Calculated properties

rhombohedral ordered Mg₀.₅Zn₀.₅GeO₃ [R3, no. 146] / HSE06@PBE / calculated lowest direct bandgap: 4.995 eV
rock salt NaCl / DFT (PBE) / calculated lowest direct bandgap: 4.982 eV [expt.: band gap 8.97 eV]
tetragonal ordered CsPbCl₁.₅Br₁.₅ [P4̄m2, no. 115], under biaxial strain of -1% in the (001) plane / HSE06@PBE / calculated lowest direct bandgap: 2.076 eV [expt.: unstrained CsPbCl1.5Br1.5 (alloy, Pnma): band gap 2.72 eV]
hexagonal ordered W₀.₅Mo₀.₅Se₂ [P6̄m2, no. 187], under biaxial strain of +0.75% in the (0001) plane / DFT-LDA / calculated lowest direct bandgap: 1.311 eV [expt.: unstrained W0.5Mo0.5Se2 (alloy, P63/mmc): smallest direct gap 1.56 eV (optical absorption at room temperature)]
Sr2TiSnO6 [P4mm] / r²SCANh / calculated lowest direct bandgap: 4.665 eV
tetragonal KLaTi₂O₆ [I4̄2m, no. 121] / DFT-LDA / calculated lowest direct bandgap: 1.763 eV
rhombohedral Ga₇P₅As₂ [R3m, no. 160], under biaxial strain of +3% in the (101̄0) plane / revPBE+D3 / calculated lowest direct bandgap: 0.630 eV
tetragonal ordered Mg₀.₅Cd₀.₅Te [P4̄m2, no. 115] / HSE06@PBE / calculated lowest direct bandgap: 2.097 eV